Computed values

MnFe5PtCo (space group Amm2, no. 38), pressurized to 5 GPa
functional: PET-OMat-S (machine-learned potential)
atomic volume: 12 Å³ per atom

TaMoIr6 (space group P-6m2, no. 187)
functional: r²SCAN
atomic volume: 15 Å³ per atom

Ge4Si7C (space group P3m1), +0.75% biaxial strain in the (0001) plane
functional: PBEsol
atomic volume: 20 Å³ per atom

Co2Pd7 (space group P-31m, no. 162)
functional: EAM (force field)
atomic volume: 14 Å³ per atom

Ti4WCu3 (space group P4/mmm)
functional: EAM (force field)
atomic volume: 15 Å³ per atom

H4MnO2Cl2 (space group C2/m), -3% uniaxial strain along [001]
functional: PBEsol
remark: not the ground state
atomic volume: 12 Å³ per atom
measured: unstrained H4MnO2Cl2 (C2/m): volume 13.22 Å³/atom (diffraction)

LiGaMn2O6 (space group R3), spins alternating (0001) planes
functional: PBEsol
atomic volume: 9 Å³ per atom

CrRh3 (space group Pm-3m)
functional: r²SCAN
remark: doubtful
atomic volume: 14 Å³ per atom

La2NiSnO6 (space group P4/mmm, no. 123), pressurized to 1.5 GPa
functional: r²SCAN
atomic volume: 13 Å³ per atom

Hg2Be4Se3Te3 (space group P3m1, no. 156)
functional: r²SCAN
atomic volume: 24 Å³ per atom

orthorhombic iridium monosilicide
functional: PET-MAD-S 1.6 (machine-learned potential)
atomic volume: 14 Å³ per atom
measured: volume 13.99 Å³/atom (diffraction)

PdAg2S (space group Cmcm, no. 63)
functional: MACE-MPA-0 (machine-learned potential)
atomic volume: 18 Å³ per atom

Tl2TeS4 (space group C2/m, no. 12)
functional: BEEF-vdW
atomic volume: 31 Å³ per atom

CuAg7 (space group Fm-3m, no. 225), (100) plane strained biaxially by +1%
functional: MACE-MPA-0 (machine-learned potential)
atomic volume: 18 Å³ per atom

β-FeB (space group Pnma)
functional: PBEsol
atomic volume: 8 Å³ per atom
measured: volume 8.23 Å³/atom (300 K, diffraction)

C20H18N4 (space group P-1, no. 2)
functional: BEEF-vdW
atomic volume: 10 Å³ per atom
measured: volume 9.66 Å³/atom (110 K, diffraction)

Hf3TiC2S2 (space group P-3m1, no. 164), (0001) plane strained biaxially by +2.4%
functional: r²SCAN
atomic volume: 15 Å³ per atom

In3Ga2BN6 (space group P3m1)
functional: PBEsol
atomic volume: 13 Å³ per atom

CuCo3Al2 (space group P4/mmm, no. 123)
functional: MACE-MPA-0 (machine-learned potential)
atomic volume: 12 Å³ per atom

TaNbCo5Ni (space group P4/mmm, no. 123)
functional: PBEsol
atomic volume: 12 Å³ per atom

Nb4W5 (space group I4/mmm, no. 139), uniaxial strain ε = +1.2% along [110]
functional: r²SCAN
atomic volume: 17 Å³ per atom

Mn2CuPdNi2 (space group P4/mmm, no. 123), pressurized to 4 GPa
functional: SevenNet-l3i5 (machine-learned potential)
atomic volume: 12 Å³ per atom

CsRbLaRuO6 (space group F-43m)
functional: PBEsol
atomic volume: 16 Å³ per atom

Mn3Sn (space group Fm-3m, no. 225), uniaxial strain ε = -1.5% along [001]
functional: OFR2
remark: not the ground state
atomic volume: 14 Å³ per atom
measured: unstrained Mn3Sn (P63/mmc): volume 15.77 Å³/atom (diffraction)

Cr2CdC (space group Cm, no. 8), ↑↑ spin arrangement
functional: LDA
remark: doubtful
atomic volume: 12 Å³ per atom

Y2Sc2O (space group P4/mmm, no. 123), pressurized to 4 GPa
functional: r²SCAN
atomic volume: 21 Å³ per atom

Hf2Nb3MoC4 (space group P3m1, no. 156)
functional: PET-OMat-S (machine-learned potential)
atomic volume: 14 Å³ per atom

Ba2Ag4InSi3 (space group P-4m2, no. 115)
functional: HSE06
atomic volume: 23 Å³ per atom

C6H10O3 (space group P32, no. 145), pressurized to 8 GPa
functional: PET-OMat-S+D3(BJ) (machine-learned potential)
atomic volume: 6 Å³ per atom
measured: C6H10O3 (P32) at ambient pressure: volume 8.81 Å³/atom (180 K, diffraction)

YMn2Ga2 (space group I4/mmm)
functional: SCAN+rVV10
remark: not the ground state; doubtful
atomic volume: 18 Å³ per atom

GaS (gallium monosulfide) (space group I4/mmm, no. 139)
functional: WC
atomic volume: 18 Å³ per atom
measured: GaS (P63/mmc): volume 21.57 Å³/atom (diffraction)

Hf3B4 (space group Immm, no. 71), pressurized to 5 GPa
functional: PET-OMat-S (machine-learned potential)
atomic volume: 11 Å³ per atom